How well do first-principles methods describe Rb2MoO3(SeO3) (Pnma)?

Volume. Measurements give 17.39 Å³/atom (diffraction). Calculations give 17.47 Å³/atom with r²SCAN+U and 17.47 Å³/atom with r2SCAN.